First-principles data

CuPt-ordered Ga2AsSb (R3m), (11-20) surface, 6.2 Å film
functional: PBEsol
work function Φ: 4.80 eV

Bi2Te3-type In2Te3 (R-3m), (11-20) surface, 8.6 Å film
functional: PBEsol
work function Φ: 4.85 eV

TiZrSe3Te (No. 6), two-dimensional (2D) nanosheet, 3 ML
functional: r2SCAN+D3(BJ)
remark: doubtful
work function Φ: 5.21 eV

MoWTe2S2, two-dimensional (2D) nanosheet
functional: rSCAN
work function Φ: 5.04 eV

PtHfSi(001) surface (No. 62), film 18.7 angstroms in thickness
functional: optB86b-vdW
work function Φ: 4.37 eV

GaTlSeTe, two-dimensional (2D) nanosheet
functional: r2SCAN
remark: doubtful
work function Φ: 4.90 eV

Ta3Ge4Si2(001) surface (No. 21), film 6.7 angstroms in thickness
functional: PBE
work function Φ: 4.41 eV

Cu, (110) film, about 8 Å thick, with Au for the outermost Cu
functional: LDA
work function Φ: 5.35 eV

ordered FeS0.5Se0.5 (No. 99), two-dimensional (2D) nanosheet, 2 ML
functional: rev-vdW-DF2
remark: doubtful
work function Φ: 4.57 eV

Si6C3SnGe2(010) surface (No. 8), film 16.2 angstroms in thickness
functional: PBE
work function Φ: 4.74 eV

epsilon-HfH2(100) surface, film 6.9 angstroms in thickness
functional: PBEsol
work function Φ: 3.25 eV

FePTe3 (C2/m), sheet, 2 layers
functional: optB88-vdW
remark: doubtful
work function Φ: 4.69 eV

BiPb(110) surface (No. 123), film 15.0 angstroms in thickness
functional: PW91
work function Φ: 3.98 eV

Co2Ni (P-3m1), (0001) surface, 6.0 Å film
functional: r2SCAN
work function Φ: 5.19 eV

Au2La, film with its surfaces parallel to the (110) planes, ≈8 Å thick, Au → In substitution at the outermost Au sites
functional: PBEsol
work function Φ: 3.44 eV

fluorite-type Al2Pt(110) surface, film 12.6 angstroms in thickness
functional: PBEsol
work function Φ: 4.57 eV

PdSeS(100) surface (No. 29), film 11.4 angstroms in thickness
functional: PBEsol
work function Φ: 5.13 eV

Cu3Al (P21/m), (010) surface, 8.1 Å film
functional: r2SCAN
work function Φ: 4.41 eV

NbN, film with its surfaces parallel to the (10-10) planes, roughly 8 angstroms thick
functional: PBE
work function Φ: 3.62 eV

ordered Ta0.5Nb0.5Te4(100) surface (No. 89), film 19.4 angstroms in thickness
functional: r2SCAN
work function Φ: 4.88 eV

3R-TaS2, two-dimensional (2D) nanosheet, 2 ML
functional: PBE
work function Φ: 5.97 eV
experiment: TaS2 (P63/mmc): work function 5.6 eV

Al4Ni3(001) surface (No. 12), film 13.7 angstroms in thickness
functional: PBE
work function Φ: 4.39 eV

PdCoFe2(110) surface (No. 123), film 5.7 angstroms in thickness
functional: PBEsol
work function Φ: 4.87 eV

Hf2Te3S3 (Pm), sheet, 2 layers
functional: PBE+D3(BJ)
work function Φ: 4.79 eV

CoFe (Imma), (001) surface, 15.9 Å film
functional: PBEsol
work function Φ: 5.01 eV

rock-salt YS (Fm-3m), (001) surface, 11.1 Å film
functional: PBE
work function Φ: 2.45 eV

Ni2TlS2 (I4/mmm), (101) surface, 10.7 Å film
functional: r2SCAN
work function Φ: 4.80 eV

Ti2Ni, film with its surfaces parallel to the (111) planes, ≈10 Å thick, Ti → Ta substitution at the outermost Ti sites
functional: WC
remark: doubtful
work function Φ: 3.55 eV

PtPb (P63/mmc), (11-20) surface, 6.5 Å film
functional: PBEsol
work function Φ: 4.41 eV

2H-WSSe (P63mc), sheet, 4 layers
functional: PBE+D3(BJ)
remark: doubtful
work function Φ: 3.26 eV

Mo3TiN2(010) surface (No. 44), film 4.2 angstroms in thickness
functional: PBEsol
work function Φ: 3.98 eV

FeLiN(11-20) surface (No. 186), film 7.3 angstroms in thickness
functional: PW91
remark: doubtful
work function Φ: 3.18 eV